Simulation summary

Mg6TeSeO12 (R-3) by GGA-PBEsol → cell volume per atom 10.7 A^3/atom
Ge2Bi2Te5 (Cm) by GGA-PBE → cell volume per atom 33.8 A^3/atom
Ni3PtSi4 (Pm), uniaxial strain ε = +2.4% along [001] by r²SCAN → cell volume per atom 12.8 A^3/atom
Ga2AlN3 (P3m1), +1.6% biaxial strain in the (10-10) plane by PET-MAD-S 1.6 (machine-learned potential) → cell volume per atom 11.3 A^3/atom
Sn2GeSiO8 (Pmmm) by SevenNet-0 (machine-learned potential) → cell volume per atom 10.8 A^3/atom
GaAlAsP (Pm), uniaxial strain ε = -3% along [010] by PET-MAD-S 1.6 (machine-learned potential) → cell volume per atom 21.3 A^3/atom
wurtzite GaAs (P63mc) by PBE+D3 → cell volume per atom 23.5 A^3/atom [lab value: GaAs (F-43m): volume 22.59 Å³/atom (diffraction)]
InGa3N2As2 (Pm), under 4 GPa by SevenNet-l3i5 (machine-learned potential) → cell volume per atom 17.5 A^3/atom
MgSnO3 (R3m), biaxially strained by +1% in the (0001) plane by rev-vdW-DF2 → cell volume per atom 14.1 A^3/atom
Hf3ZrO8 (Pmm2), biaxially strained by +1.2% in the (100) plane by MACE-MPA-0 (machine-learned potential) → cell volume per atom 11.6 A^3/atom
ZnP4 (P41212), uniaxial strain ε = -1.2% along [100] by MACE-MPA-0 (machine-learned potential) → cell volume per atom 18.3 A^3/atom
MgGeSn2O6 (R3) by rev-vdW-DF2 → cell volume per atom 12.4 A^3/atom